Computed values

Task: estimate the PBE0@PBE result for SrZrO3 (space group P4/mbm).
Answer: computed smallest direct gap 6.074 eV

Task: estimate the MACE-MPA-0 (machine-learned potential) result for stannite Ag2ZnSnTe4 (uniaxial strain ∥ [001]: -4.5%).
Answer: volume 33.0 Å³/atom

Task: estimate the DFT-PBE result for ScFeRh (space group Imma) ((001)-plane biaxial strain: -1.5%).
Answer: lattice constant a 4.750 Å, lattice constant b 5.305 Å, lattice constant c 7.260 Å, density 7.396 g/cm³, mean distance to the nearest neighbour 2.591 Å and shortest distance from Fe to its first shell of neighbours 2.375 Å

Q: What does HSE06@PBE give for B2NP (space group Pmm2) (at p = 1.5 GPa)?
A: The computed smallest direct gap is 2.181 eV.

Q: What does DFT-PBE give for Ag5CuIn2 (space group Pmm2)?
A: The density of states within about 0.2 eV of the Fermi level is 0.334 states/eV per atom.

Task: estimate the DFT-PBE result for orthorhombic zinc germanium nitride (space group Pna2_1) ((100)-plane biaxial strain: -1%).
Answer: energy relative to the unstrained cell 2.849 meV/atom and mean in-plane stress, positive in tension -3.497 GPa

Task: estimate the hybrid DFT (HSE06) result for BeZn3Te4 (space group P3m1) (strained +1.8% in shear between [1-100] and [0001]).
Answer: computed smallest direct gap 2.535 eV

Q: What does DFT (r2SCAN) give for ordered Zn0.5Cd0.5O (space group P4/mmm) (+3.6% biaxial strain parallel to (100), zero out-of-plane strain)?
A: The density of states within about 0.2 eV of the Fermi level is 0.077 states/eV per atom, the energy relative to the unstrained cell is 31.73 meV/atom and the mean in-plane stress, positive in tension is 11.25 GPa.

Task: estimate the PBE+D3(BJ) result for NbPtTe4 (space group C2/m).
Answer: lattice constant a 13.39 Å, lattice constant b 3.796 Å, lattice constant c 6.970 Å, density 8.576 g/cm³, mean distance to the nearest neighbour 2.734 Å and β of the conventional cell 119.2 °

Task: estimate the DFT (r2SCAN) result for half-Heusler ScAuSn (space group F-43m).
Answer: energy of formation -0.87 eV/atom

Task: estimate the DFT (r2SCAN) result for α-PbO2-type tin dioxide.
Answer: lattice constant a 4.732 Å, lattice constant b 5.744 Å, lattice constant c 5.238 Å, density 7.031 g/cm³, mean distance to the nearest neighbour 2.035 Å and shortest distance from Sn to its first shell of neighbours 2.035 Å
In the lab, SnO2 (Pbcn) shows a = 4.714, b = 5.727, c = 5.214 Å (powder, X-ray diffraction, on the paper's own axes). In the lab, SnO2 (cassiterite, P42/mnm) shows a density of 6.99 g/cm³ (pure material).

Task: estimate the DFT-PBEsol result for a nanosheet of boron phosphide.
Answer: computed band gap 0.86 eV

Q: What does DFT-PBE give for zirconium dialuminide (space group Fd-3m)?
A: The computed band gap is 0.00 eV.
Experiment gives ZrAl2 (P63/mmc) a band gap of 0 eV (a metal, no gap).

Q: What does Stillinger-Weber (force field) give for zinc-blende ZnSe (space group F-43m) (+1% biaxial strain in the (111) plane)?
A: The energy relative to the unstrained cell is 1.609 meV/atom and the mean in-plane stress, positive in tension is 1.163 GPa.

Task: estimate the CHGNet 0.3.0 (machine-learned potential) result for tricalcium tungstate (space group R-3) ((0001)-plane biaxial strain: -1%).
Answer: energy relative to the unstrained cell 1.112 meV/atom and mean in-plane stress, positive in tension -1.217 GPa

Q: What does DFT-PBE give for tungsten(VI) oxide (space group Pm-3m) ((110)-plane biaxial strain: +2%)?
A: The volume is 14.4 Å³/atom.
Experiment gives unstrained WO3 (P21/c) a volume of 13.22 Å³/atom (diffraction).

Q: What does DFT (LDA) give for ordered CdTe0.75Se0.25 (space group P-43m) ((111)-plane biaxial strain: -1.5%) (remark: without LO-TO splitting)?
A: The top optical phonon is 180 cm-1.

Q: What does DFT (r2SCAN) give for RuB2 (space group Pmmn) (-2.4% uniaxial strain along [100])?
A: The lowest optical phonon at the zone centre (negative if imaginary) is 145.3 cm⁻¹.

Task: estimate the r2SCAN+D4 result for Al3BAs4 (space group P-43m).
Answer: computed band gap 0.85 eV

Task: estimate the rigid-ion Morse (force field) result for MgZn2O3 (space group I-4m2) ((100)-plane biaxial strain: +1%).
Answer: energy relative to the unstrained cell 1.570 meV/atom and mean in-plane stress, positive in tension 2.146 GPa

Task: estimate the optB86b-vdW result for ZrRu3C (space group Pm-3m).
Answer: bulk modulus 275 GPa

Q: What does DFT (r2SCAN) give for TaVN2 (space group Pmm2)?
A: The lowest optical phonon at the zone centre (negative if imaginary) is 242.8 cm⁻¹.

Q: What does DFT-PBEsol give for ScAl3O6 (space group R3) (at the lattice parameters of ScGa3O6)?
A: The mean distance to the nearest neighbour is 1.972 Å and the mean distance from the Al site to its 6 nearest neighbours is 1.990 Å.

Q: What does DFT (r2SCAN) give for LaYHf2O7 (space group Imma) ((100)-plane biaxial strain: +1%)?
A: The mean electron mass is 0.71 m_e.